Simulation summary

formula, space group, case, experiment, functional, result
As2 Ca2 Cd2 Se1, R3̄m, -, -, r2SCAN+rVV10, shear modulus 35 GPa; Young's modulus (Y) 86 GPa
LiInO2, C2/m, -, "LiInO2 (I41/amd): optical gap 4.0 eV (from a Tauc plot, at an unstated temperature, by diffuse reflectance, on a powder)", r²SCAN, calculated energy band gap 2.57 eV
As2 In6 S1 Se5, Pmm2, -, -, HSE06, calculated energy band gap 1.27 eV
Pd9Zn8Si2, P4/mmm, -, -, r²SCAN, V/N 14.2 Å³ per atom
hcp Cd, P63/mmc, (0001) surface, "Cd (A3, P63/mmc): work function 4.1 eV", r²SCAN, vacuum work function 3.90 eV
Ir2 La1, Fd3̄m, -, volume 18.92 Å³/atom (diffraction), r²SCAN, V/N 19.0 Å³ per atom
Y2O2Te, P-3m1, -, -, r²SCAN, calculated energy band gap 1.07 eV
NaAl7Cr7Sb8TeO48, Cmm2, -, -, r2SCAN+U, ΔH_f -2.16 eV atom⁻¹